compound  space group  case  method  remark  result  experiment
orthorhombic barium orthoplumbate  Pbam, orthorhombic  in the Sr2PbO4 lattice  PBE0@PBE  -  theoretical energy gap 3.41 eV  Ba2PbO4 (I4/mmm): optical gap 1.45 eV (from a Tauc plot, at an unstated temperature, by diffuse reflectance, on a powder)
tetragonal ZrCaO2I2  P4mm, tetragonal  P = 1 GPa  PBE+D3(BJ)  -  me* 0.77 m0  -
hexagonal manganese(II) telluride  P6_3/mmc, hexagonal  -  GGA-PBEsol  not the ground state  DOS within ~0.2 eV of EF 0.708 states/eV per atom; DOS spin polarization near EF -26.52 %; largest atomic spin magnetic moment 3.584 μB  MnTe (NiAs type, P63/mmc): ordered moment 5 μB (for Mn)
hexagonal Mo5W2N7  P-6m2, hexagonal  -  DFT-LDA  -  DOS within ~0.4 eV of EF 0.564 states/eV per atom  -
monoclinic NbVAs2Cl2  P2/m, monoclinic  (010) in-plane biaxial strain of +1%  GGA-PBEsol  doubtful: the average over energy may be far from the value at the Fermi level itself, and can even change the other way  DOS within ~0.4 eV of EF 0.441 states/eV per atom  -
EuGaAl3  I-4m2  -  GGA-PBEsol  -  theoretical energy gap 0.00 eV  -
body-centered cubic vanadium metal  -  -  PET-OMAD-S (machine-learned potential)  -  cell volume per atom 12.9 A^3/atom  volume 13.94 Å³/atom (diffraction)
rhombohedral ordered Cd0.4Zn0.6S  R3m, rhombohedral  (0001) in-plane biaxial strain of +3.6%  Stillinger-Weber (force field)  -  cell volume per atom 22.6 A^3/atom  -
A15 trivanadium silicide  -  -  DFT-LDA  -  DOS within ~0.2 eV of EF 1.564 states/eV per atom  -
alpha-alane (aluminium hydride)  -  (0001) in-plane biaxial strain of -2.4%  GW (G₀W₀@PBE)  -  theoretical energy gap 4.38 eV  unstrained AlH3 (R-3c): optical gap 3.72 eV (powder, UV-vis diffuse reflectance absorption edge)
rhombohedral ZrSc2SrO6  R32, rhombohedral  -  GGA-PBEsol  -  theoretical Eg^dir 3.135 eV  -
19H-SiC  P3m1  +1.5% biaxial strain in the (11-20) plane  Tersoff (force field)  -  cell volume per atom 10.0 A^3/atom  unstrained SiC (P3m1): volume 10.34 Å³/atom (diffraction)
orthorhombic ordered TlCl0.25Br0.75  Cmmm, orthorhombic  -  PET-MAD-S 1.6 (machine-learned potential)  -  formation energy -1.11 eV per atom  -
Zr2Ga3Al3  P-4m2  -  GGA-PBE  -  density 5.644 g cm⁻³; ⟨dNN⟩ 2.898 angstrom; a 4.102 angstrom; c lattice constant 8.261 angstrom; average distance from the Ga site to its 12 nearest neighbors 2.910 angstrom  -
cubic lead zirconium oxide  Pm-3m, cubic  P = 5 GPa  r2SCAN meta-GGA  -  bulk modulus B0 192 GPa  PbZrO3 (Pbam) at ambient pressure: bulk modulus 102 GPa
HfMoN2  P4/nmm  -  DFT-LDA  -  DOS within ~0.2 eV of EF 0.623 states/eV per atom  -
tetragonal SnHfSi2O8  I-4m2, tetragonal  -  MACE-MPA-0 (machine-learned potential)  -  stiffness matrix element C44 85.27 GPa  -
cubic LaSrAgTeO6  F-43m, cubic  -  GGA-PBE  -  lowest Γ-point phonon frequency excluding acoustic modes (imaginary reported as negative) -248.2 1/cm  -
rhombohedral PbHgO3  R32, rhombohedral  (0001) in-plane biaxial strain of -2%  GGA-PBE  doubtful  DOS within ~0.2 eV of EF 0.154 states/eV per atom  -
WC-type niobium mononitride  P-6m2, hexagonal  (10-10) in-plane biaxial strain of -0.8%  PET-OMat-S (machine-learned potential)  -  cell volume per atom 11.0 A^3/atom  unstrained NbN (P-6m2): volume 10.44 Å³/atom (diffraction)
TaWSSe3  P3m1  +1.5% biaxial strain in the (0001) plane  PBE+D3(BJ)  -  DOS within ~0.2 eV of EF 0.435 states/eV per atom; ΔE vs. the undeformed cell 5.973 meV per atom; average in-plane stress (σxx + σyy)/2 (tensile > 0) 3.348 GPa  -
NaPb3  Pm-3m  -  rSCAN  -  cell volume per atom 29.4 A^3/atom  volume 29.13 Å³/atom (diffraction)
Ti3W3Al2C4  P3m1  -  GGA-PBE  -  cell volume per atom 12.5 A^3/atom  -
MnFeCo3Ni3  P4mm  -  GGA-PBE  -  DOS within ~0.2 eV of EF 1.060 states/eV per atom; DOS spin polarization near EF -23.13 %; largest atomic spin magnetic moment 3.004 μB  -
SnCdSSe  Pmm2  -  DFT-LDA  -  formation energy -0.32 eV per atom  -
monoclinic Mo2WZrSe2Te6  Pm, monoclinic  P = 8 GPa  rev-vdW-DF2  -  cell volume per atom 21.9 A^3/atom  -
cubic ordered LiBr0.75Cl0.25  Pm-3m, cubic  shear strain of +1.12% between the [001] and [110] directions  GGA-PBE  -  ⟨dNN⟩ 2.715 angstrom; minimum first-shell coordination distance d_min of Li 2.715 angstrom; maximum first-shell Li–neighbour separation r_max 2.716 angstrom  -
Cd2ZnTe3  Imm2  -3% biaxial strain in the (010) plane  PET-MAD-S 1.6 (machine-learned potential)  -  cell volume per atom 31.7 A^3/atom  -
Sc2InN3  C2/m  C2/m order with 50% unlike pairs  GGA-PBE  -  relative energy taking the C2/m atomic ordering with 44% unlike-species pairs as zero 5.096 meV per atom  -
La2TiO5  Pnma  +2% biaxial strain in the (010) plane, other dimensions held  r2SCAN0  -  theoretical Eg^dir 6.305 eV  -
monoclinic ordered GeS0.75Se1.25  C2, monoclinic  -  GGA-PBE  doubtful  me* 2.22 m0  -
monoclinic Al3GaMg2O8  Cm, monoclinic  -1.2% uniaxial deformation along [010]  MACE-MPA-0+D3(BJ) (machine-learned potential)  -  ΔE vs. the undeformed cell 0.618 meV per atom; σ (uniaxial, tension positive) -1.641 GPa  -